Calculated properties

When HfZn2 (Fd-3m) is measured, the volume is 16.34 Å³/atom (diffraction). Calculations on C15 HfZn$_2$ [Fd$\bar{3}$m] with r2SCANh yield a volume per atom of 16.2 Å3/atom.

Measurements on CdCl2 (R-3m) find a volume of 24.94 Å³/atom (diffraction). With PET-MAD (a learned potential that was trained on r2SCAN), at its own relaxed structure and not DFT's, we obtain for CdCl$_2$ [R$\bar{3}$m] a volume per atom of 25.8 Å3/atom.

As measured, GeV3 (Pm-3n) has a volume of 13.61 Å³/atom (diffraction). Calculations on A15-type GeV$_3$ with HSE06+D3 yield a volume per atom of 12.6 Å3/atom.

When BiI3 (R-3) is measured, the volume is 42.23 Å³/atom (diffraction). Calculations on rhombohedral BiI$_3$ with PBE0 yield a volume per atom of 49.8 Å3/atom.